Computed values

Experimentally, C2Sr (C2/c) has a volume of 19.25 Å³/atom (diffraction). According to optB88-vdW, monoclinic C$_{2}$Sr has a V/N of 19.2 Å³ per atom.

According to DFT (r2SCAN), Al$_{2}$PtZr$_{6}$ [P$\bar{6}$2m, no. 189] has a N(E) within ~0.2 eV of E$_{F}$ of 1.011 states/eV per atom.

At the vdW-DF-cx level, Co$_{3}$NPt [Pm$\bar{3}$m, no. 221] (ε$_{biax}$ = +2% in the (001) plane) shows a net spin moment of 1.01 μB/atom.

At the PET-MAD-S 1.6 (machine-learned potential) level, Cu$_{2}$S$_{4}$SiZn [Pmn2$_{1}$, no. 31] ((001) biaxial strain, ε$_{∥}$ = +1.5%, ε$_{⊥}$ = 0) shows an E(ε) − E(0) of 4.580 meV per atom and an average in-plane stress (tensile positive) of 2.643 GPa.

At the vdW-DF-cx level, Au$_{2}$SnTe$_{3}$ [Cmc2$_{1}$, no. 36] (remark: doubtful: the cells may differ in a second way, such as a distortion that only some of them made, so their differences needn't come from the stated change) shows a heat of formation of 0.15 eV per atom.

At the DFT (r2SCAN) level, RuSiY$_{2}$ [Amm2, no. 38] (remark: without LO-TO splitting) shows a highest phonon wavenumber at q = 0 (without LO–TO splitting) of 338 cm^-1.

At the PET-OMat-S+D3(BJ) (machine-learned potential) level, ordered Mg$_{0.25}$Hg$_{0.5}$Zn$_{0.25}$Te [P3m1, no. 156] shows a shear modulus (VRH average) of 12.64 GPa, a Hill-averaged Young's modulus of 34.33 GPa, a C$_{11}$ of 56.54 GPa, a C$_{12}$ of 33.45 GPa, a C$_{13}$ of 28.09 GPa and a C$_{33}$ of 69.51 GPa.

At the vdW-DF-cx level, ordered LaSc$_{2}$In$_{0.5}$Ga$_{2.5}$ [I4/mmm, no. 139] shows a calculated bandgap energy of 0.00 eV.